Q: What does HSE06 give for scandium sesquitelluride (Fddd, No. 70)?
A: The calculated band gap is 0.60 eV.

Q: What does r²SCAN give for Zr5CuSi3 (P63/mcm)?
A: The calculated band gap is 0.00 eV.

Task: estimate the HSE06 result for CrSbSe3 (Pnma).
Answer: calculated band gap 1.29 eV
In the lab, CrSbSe3 (Pnma) shows a band gap of 0.7 eV (polycrystal, resistivity against temperature).

Q: What does an optimally tuned hybrid give for rutile titanium(IV) oxide?
A: The calculated band gap is 3.39 eV.
Experimentally, it has a band gap of 3.0 eV (rutile, direct).

Task: estimate the r2SCAN+U result for Cs3FeBr5 (I4/mcm).
Answer: calculated band gap 2.85 eV

Task: estimate the HSE06 result for K1 Pt2 Sc1 (R-3m, No. 166).
Answer: calculated band gap 0.00 eV

Q: What does r²SCAN give for As2 Bi1 Sr1 (C2/m, No. 12)?
A: The calculated band gap is 0.00 eV.

Task: estimate the r²SCAN result for TaNi4Si2 (P42/mnm).
Answer: calculated band gap 0.00 eV

Q: What does r2SCAN+D4 give for Nb1 Se1 Te1 (Pmmn, No. 59)?
A: The calculated band gap is 0.00 eV.

Task: estimate the DD-r2SCANH result for chalcopyrite BeSiN2 (I-42d).
Answer: calculated band gap 5.91 eV

Task: estimate the DD-r2SCANH with spin-orbit coupling result for Au1 Cu1 Li2 O4 (P42/mnm, No. 136).
Answer: calculated band gap 2.44 eV

Task: estimate the HSE06 result for H5 Pt1 Rb3 (P4/mbm, No. 127).
Answer: calculated band gap 3.68 eV

Task: estimate the HSE06 result for Bi1 Ir1 Se3 (Pnma, No. 62).
Answer: calculated band gap 0.95 eV

Task: estimate the r²SCAN result for Au2 Ga1 Rb2 (Cmcm, No. 63).
Answer: calculated band gap 0.00 eV

Q: What does r2SCAN+U give for Cl6 Mn1 Ra2 (P-3m1, No. 164)?
A: The calculated band gap is 4.39 eV.

Q: What does HSE06 give for Cu1 Sc1 Sn1 (P63mc, No. 186)?
A: The calculated band gap is 0.00 eV.

Task: estimate the HSE06 result for Al1 Fe1 Nd2 O6 (P21/c, No. 14) (remark: 4f levels left out).
Answer: calculated band gap 3.80 eV

Q: What does DD-r2SCANH with spin-orbit coupling give for NaGe2N3 (Cm)?
A: The calculated band gap is 4.10 eV.

Q: What does HSE06 give for Ca2LuTaO6 (P21/c)?
A: The calculated band gap is 5.69 eV.

Q: What does HSE06 give for Pa1 S3 Tl1 (Pm-3m, No. 221)?
A: The calculated band gap is 2.19 eV.

Task: estimate the PBE result for KSnSb (P63mc).
Answer: calculated band gap 0.26 eV
In the lab, KSnSb (P63mc) shows a band gap of 0.54 eV (powder, diffuse reflectance).

Q: What does HSE06 give for Br2 Cu2 I1 Rb1 (Cmcm, No. 63)?
A: The calculated band gap is 3.49 eV.

Q: What does DD-r2SCANH with spin-orbit coupling give for H1 S1 Y1 (P63/mmc, No. 194)?
A: The calculated band gap is 3.22 eV.

Q: What does HSE06 give for Br1 C1 N2 Sc1 (Pmma, No. 51)?
A: The calculated band gap is 2.65 eV.

Task: estimate the HSE06 result for Rb2PdS6 (C2/m).
Answer: calculated band gap 1.95 eV

Task: estimate the rev-vdW-DF2 result for Ag1 Lu1 Pb1 S3 (Cmcm, No. 63).
Answer: calculated band gap 1.31 eV

Task: estimate the HSE06 result for Ba2 P2 Sr2 Te1 (R-3m, No. 166).
Answer: calculated band gap 2.15 eV

Q: What does PBE give for Ag1 Cl9 (P1, No. 1)?
A: The calculated band gap is 1.41 eV.

Task: estimate the r2SCAN+U result for Cr1 O6 Pu1 (P42/m, No. 84).
Answer: calculated band gap 1.51 eV

Q: What does HSE06 give for O6 Rb2 Si1 Te1 (P-31c, No. 163)?
A: The calculated band gap is 4.89 eV.

Task: estimate the DD-r2SCANH result for Al3 F12 H6 Li1 O2 (R-3m, No. 166).
Answer: calculated band gap 14.16 eV

Q: What does GW (G0W0@r2SCAN) give for Ba2InTaO6 (Fm-3m) (start: r²SCAN)?
A: The calculated band gap is 6.39 eV.